Simulation summary

formula & symmetry & system & method & remark & result & observed \\
\hline
N & P6₃/mmc & +2% biaxial strain parallel to (0001), zero out-of-plane strain & DD-r2SCANH & - & calculated band gap 14.66 eV & N2 (Pa-3): optical gap = 8.5 eV (film, 6 K, VUV absorption) \\
ZrSi5N8 & I-4 & - & GFN1-xTB (tight binding) & doubtful: the cell is unstable against strain in DFT & elastic constant C44 74.92 GPa; Poisson's ratio (Hill average) 0.361; longitudinal speed of sound in a polycrystal 8.598 km/s; transverse speed of sound in a polycrystal 4.006 km/s; elastic Debye temperature 603.4 K & - \\
Rb₃RhH₆ & Fm3̄m & - & AM05 & without LO-TO splitting & top optical phonon 1914 cm-1 & - \\
GdAg₂In & P4/mmm & ordered P4/mmm structure with 67% unlike-atom pairs & DFT (PBEsol) & - & density of states within about 0.4 eV of the Fermi level 1.082 states/eV per atom; spin polarisation near the Fermi level -44.40 %; highest zone-centre vibration of the computed cell 141.8 cm⁻¹; largest spin moment on one atom 7.147 μB; energy relative to the Fm-3m order 156.2 meV/atom & - \\
In₃BiTe₂ & I4/mmm & - & DFT (PBEsol) & - & density of states within about 0.2 eV of the Fermi level 0.379 states/eV per atom & - \\
Ga₂AlP₃ & Cm & pressurized to 4 GPa & DFT (PBEsol) & - & hole mass (harmonic mean over directions) 0.324 m_e & - \\
NaTlAu₂I₄ & I222 & - & PET-OMAD-S (machine-learned potential) & doubtful: it relaxed to a cell whose proportions differ from the given one's by over 8%; without LO-TO splitting & top optical phonon 193 cm-1 & - \\
Ge₂Bi₂Se₅ & - & free-standing 2D crystal & sX-LDA & - & electron affinity 5.15 eV & - \\
Ti₃Pd₅ & P4/mmm & -2.4% [100] uniaxial strain & HSE03 & - & calculated band gap 0.00 eV & - \\
CaIr₂In₂ & I4/mmm & +3% [001] uniaxial strain & hybrid DFT (HSE06) & - & calculated band gap 0.00 eV & - \\
C8H12N4 & P-1 & at 1 GPa & PET-OMAD-S+D3(BJ) (machine-learned potential) & - & lowest optical phonon at the zone centre (negative if imaginary) 92.20 cm⁻¹ & - \\
cinnabar (HgS) & - & - & SCAN0 & - & calculated band gap 3.39 eV & band gap = 2.0 eV (hexagonal, 300 K) \\
La₃AsS₃ & P2₁/m & - & hybrid DFT (HSE06) & - & volume 29.0 Å³/atom & - \\
Ti₃Ru₂Ir & I4/mmm & - & DFT (PBEsol) & - & calculated band gap 0.00 eV & - \\
TaAg & P4/mmm & - & HSE12s & - & elastic Debye temperature 242.1 K & - \\
Heusler MnPd₂Sn & - & - & AM05 & - & density of states within about 0.2 eV of the Fermi level 0.454 states/eV per atom; mean Fermi velocity 6.653 10⁵ m/s; spin polarisation near the Fermi level -16.44 %; largest spin moment on one atom 4.064 μB & ordered moment = 4.2 μB (for Mn) \\